1. rhombohedral CIn4Cl6O (No. 160): LDA computed lowest direct band-gap energy E_dir 1.924 eV
2. BaZrN2 (P4/nmm), +3% uniaxial strain along [001]: DSH computed lowest direct band-gap energy E_dir 2.463 eV [measured: unstrained BaZrN2 (P4/nmm): smallest direct gap = 1.99 eV (298 K, diffuse reflectance)]
3. monoclinic Ti2BaO5 (No. 12): HSE06 computed lowest direct band-gap energy E_dir 3.865 eV
4. tetragonal CuK5O2Te (No. 123): DD-PBE0 computed lowest direct band-gap energy E_dir 3.687 eV
5. monoclinic AlRbP (No. 12): MN12-SX computed lowest direct band-gap energy E_dir 1.698 eV
6. xenotime-type ScPO4: HSE06 computed lowest direct band-gap energy E_dir 6.979 eV
7. tetragonal ZnAg2Ba2O2Te2 (No. 139), at the lattice parameters of Ba2Ag2ZnO2Se2: LDA+U computed lowest direct band-gap energy E_dir 0.410 eV
8. monoclinic NbAlO4, uniaxial strain ∥ [010]: +1.5%: GW (G₀W₀@HSE06) computed lowest direct band-gap energy E_dir 6.414 eV